How well do first-principles methods describe LiTlHPO3 (C2)?

Volume: calculated: HSE06+D3 13.43 Å³/atom; r²SCAN+rVV10 13.49 Å³/atom | experiment: 13.84 Å³/atom (diffraction)
Density: calculated: HSE06+D3 5.14 g/cm³; r²SCAN+rVV10 5.12 g/cm³ | experiment: 4.91 g/cm³ (monoclinic, single crystal)